Computed values

[r2SCAN] Sn2SbAuSe5 (P3m1): electronic density of states near the Fermi level (within about 0.2 eV) = 0.420 states/eV per atom
[AM05] tetragonal TaMoC2 (P4/mmm, tetragonal), -2% axial strain in the [110] direction: theoretical band gap E_g = 0.00 eV
[SevenNet-l3i5 (machine-learned potential)] rhombohedral ScBiFe2O6 (R3, rhombohedral): elastic stiffness coefficient c44 = 57.05 GPa
[PBEsol] tetragonal Hf2GeSiS2 (P-4m2, tetragonal): enthalpy of formation = -1.21 eV atom⁻¹
[PBE] B2 TiCo: magnetic moment = 0.42 μB/atom
[GFN1-xTB (tight binding)] wurtzite BP, +3% strain along [11-20], no Poisson relaxation: E_strain = 11.43 meV atom⁻¹, uniaxial stress (+ tensile, − compressive) = 9.895 GPa
[EAM (force field)] tetragonal ZrAl3, biaxially strained by +1% in the (001) plane: E_strain = 0.208 meV atom⁻¹, mean in-plane stress (negative in compression) = 0.145 GPa
[HSE06@PBE] ordered MoS1.5Se0.5, 2D form, under an in-plane biaxial strain of -1% (remark: doubtful): VBM depth below vacuum = 5.62 eV
[PBE] InGaN2 (P3m1), -4.5% uniaxial strain along [1-100], other dimensions held: theoretical direct gap E_g,dir = 0.187 eV; vs experiment: In0.5Ga0.5N (alloy, wurtzite, P63mc): band gap = 1.75 eV (film, 295 K, optical absorption)
[PBE+D3] Au3InBi (P2/m) (remark: doubtful: the k-mesh, or the interpolation on it, may be too coarse): electronic density of states near the Fermi level (within about 0.2 eV) = 0.327 states/eV per atom
[GW (G0W0@PBE)] trigonal MgCdZnO3 (P3m1, trigonal), biaxially strained by +2% in the (11-20) plane: theoretical band gap E_g = 2.09 eV
[GFN1-xTB (tight binding)] PbSi3Ge4 (P-4m2): theoretical band gap E_g = 0.00 eV
[WC] NbTa (R-3m): cell volume per atom = 18.1 Å3/atom
[GFN1-xTB (tight binding)] 6H-SiC (P63mc): energy relative to the R3m phase = -0.89 meV atom⁻¹
[LDA] GaS (Fm-3m): electronic density of states at the Fermi level N(E_F) = 0.404 states/eV per atom, average electron speed at the Fermi level = 9.312 10⁵ m/s, energy relative to the R-3m phase = 151.1 meV atom⁻¹
[PBE+U] monoclinic Na8Cu3Mn2O10 (Cm, monoclinic): enthalpy of formation = -1.56 eV atom⁻¹